[GGA-PBE] Sr2FeH6 (Fm-3m): net moment = 0.00 μB/atom
[r²SCAN] PbCu2O2 (P21/c): net moment = 0.00 μB/atom
[r²SCAN+rVV10] KH4Cl5 (I41/a): volume = 23.4 Å³/atom
[r²SCAN] anhydrite (CaSO4) (Cmcm): density = 2.97 g/cm³, energy above competing phases = -255 meV/atom, cohesive energy = 5.13 eV/atom; vs expt.: density 2.95 g/cm³ (anhydrite, 298 K), cohesive energy 2887.8 kJ/mol, or 4.9883 eV per atom (298 K, standard enthalpy of atomisation)
[r²SCAN] CoFe7N (No. 119): density = 7.66 g/cm³, energy above competing phases = 33 meV/atom, cohesive energy = 4.76 eV/atom, states at Fermi level = 0.42 per eV per atom
[r²SCAN+U+rVV10] MoVLa2O6 (No. 14): energy of formation = -3.12 eV/atom
[r²SCAN+rVV10] Mg2Sr2KP3 (No. 166): energy of formation = -0.96 eV/atom
[r²SCAN+rVV10] strontium gallium tantalate (Sr2GaTaO6) (No. 12): volume = 12.2 Å³/atom; vs expt.: Sr2GaTaO6 (I4/m): volume 12.27 Å³/atom (298 K, diffraction)